Ni2In-type MnCoGe, +1.6% biaxial strain in the (10-10) plane / r²SCAN / density of states within about 0.2 eV of the Fermi level: 0.378 states/eV per atom / spin polarisation near the Fermi level: 0.08 % / largest spin moment on one atom: 3.696 μB / energy relative to the unstrained cell: 4.732 meV/atom / mean in-plane stress, positive in tension: 3.690 GPa; vs experiment: MnCoGe (hexagonal Ni2In-type, P63/mmc): ordered moment = 2.4 μB (for Mn, NMR)
AgIn2PSe2 in I-4m2 / GGA-PBEsol / lowest optical phonon at the zone centre (negative if imaginary): 30.97 cm⁻¹